r2SCAN run on MgZn2F6 (space group P-31m), at 16 GPa (remark: without LO-TO splitting) finished: top optical phonon = 572 cm-1
r2SCAN run on Rb2MgZnSTe2 (space group Cm) (remark: without LO-TO splitting) finished: top optical phonon = 390 cm-1
LDA run on TiRuAl2 (space group P-6m2) (remark: without LO-TO splitting) finished: top optical phonon = 366 cm-1
PET-MAD-S 1.6 (machine-learned potential) run on cinnabar-phase cadmium(II) telluride (remark: without LO-TO splitting) finished: top optical phonon = 159 cm-1; vs lab value: CdTe (F-43m): highest zone-centre phonon = 141 cm⁻¹ (Raman scattering)
HSE06 run on MoNi (space group Pmma), shear strain of +2.25% between the [001] and [100] directions (remark: without LO-TO splitting) finished: top optical phonon = 259 cm-1
r2SCAN run on L12-ordered Au3Cu, under biaxial strain of +2% in the (110) plane, other dimensions fixed (remark: without LO-TO splitting) finished: top optical phonon = 143 cm-1
PET-MAD-S 1.6 (machine-learned potential) run on AgBSe2 (space group C2/m) (remark: without LO-TO splitting) finished: top optical phonon = 936 cm-1
GFN1-xTB (tight binding) run on cobalt monosilicide (CoSi) (space group Pnma), -2.4% (001) biaxial strain (remark: doubtful: it relaxed to a cell whose proportions differ from the given one's by over 8%; without LO-TO splitting) finished: top optical phonon = 436 cm-1; vs lab value: unstrained CoSi (P213): highest zone-centre phonon = 420 cm⁻¹ (single crystal, infrared reflectivity)
optPBE-vdW run on ordered In0.75Ga0.25P0.5Sb0.5 (space group Pmm2) (remark: without LO-TO splitting) finished: top optical phonon = 284 cm-1
PET-OMAD-S (machine-learned potential) run on Ti3Te (space group Pm-3n) (remark: without LO-TO splitting) finished: top optical phonon = 278 cm-1
MACE-MPA-0 (machine-learned potential) run on NiZnTe (space group F-43m) (remark: without LO-TO splitting) finished: top optical phonon = 151 cm-1
PBEsol run on Be2Zn3SSe4 (space group R3m), at 4 GPa (remark: without LO-TO splitting) finished: top optical phonon = 574 cm-1
PBEsol run on Si3Ge2Sn (space group I-4m2), under uniaxial strain of -2.4% in the [001] direction (remark: without LO-TO splitting) finished: top optical phonon = 452 cm-1
PBEsol run on GdNbO4 (space group P2/c) (remark: without LO-TO splitting) finished: top optical phonon = 784 cm-1
GAM run on NaGeCl3 (space group R3c), +1.5% (0001) biaxial strain (remark: without LO-TO splitting) finished: top optical phonon = 280 cm-1
PET-OMAD-S (machine-learned potential) run on Zr4GaC2P (space group P-6m2) (remark: without LO-TO splitting) finished: top optical phonon = 542 cm-1